Task: estimate the DFT-PBEsol result for trigonal K2ZnSnBi2 [#156] (remark: without LO-TO splitting).
Answer: highest optical phonon frequency at Γ 176 cm-1

Q: What does DFT-PBEsol give for hexagonal ZnGeN2 [#194] (remark: without LO-TO splitting)?
A: The highest optical phonon frequency at Γ is 907 cm-1.
Experimentally, ZnGeN2 (Pna21) has a highest zone-centre phonon of 785.9 cm⁻¹ (single crystal, polarized micro-Raman).

Q: What does HISS+SOC give for rhombohedral Na2HfWO6 [#148] (remark: without LO-TO splitting)?
A: The highest optical phonon frequency at Γ is 988 cm-1.

Q: What does rVV10 give for trigonal Mo2SnS2Se4 [#156] (remark: without LO-TO splitting)?
A: The highest optical phonon frequency at Γ is 350 cm-1.

Q: What does DFT-PBEsol give for cubic LiScPtSi [#216] (remark: without LO-TO splitting)?
A: The highest optical phonon frequency at Γ is 406 cm-1.

Q: What does DFT-PBEsol give for rhombohedral ordered Mg0.8Zn0.2O [#166] (remark: without LO-TO splitting)?
A: The highest optical phonon frequency at Γ is 666 cm-1.

Q: What does N12 give for cubic CuBC4N4 [#215] (remark: without LO-TO splitting)?
A: The highest optical phonon frequency at Γ is 2362 cm-1.

Q: What does DFT-PBEsol give for LaCuSnS3 [P21/m] (remark: without LO-TO splitting)?
A: The highest optical phonon frequency at Γ is 289 cm-1.

Q: What does MACE-MPA-0 (machine-learned potential) give for orthorhombic ordered TiTaSi0.25Ge0.75 [#38] (biaxial ε_∥ = +2.4%, (100) plane) (remark: without LO-TO splitting)?
A: The highest optical phonon frequency at Γ is 313 cm-1.

Task: estimate the GFN1-xTB (tight binding) result for hexagonal-diamond Ge [P63/mmc] (+1.2% biaxial strain in the (11-20) plane) (remark: without LO-TO splitting).
Answer: highest optical phonon frequency at Γ 230 cm-1
In the lab, unstrained Ge (4-layer polytype, P63/mmc) shows a highest zone-centre phonon of 299 cm⁻¹ (powder, Raman).

Task: estimate the DFT (LDA) result for orthorhombic PbSnSSe [#25] (remark: without LO-TO splitting).
Answer: highest optical phonon frequency at Γ 135 cm-1

Task: estimate the SOGGA result for AlB2-type ZrB2 [#191] (under +2.25% shear between [11-20] and [1-100]) (remark: without LO-TO splitting).
Answer: highest optical phonon frequency at Γ 826 cm-1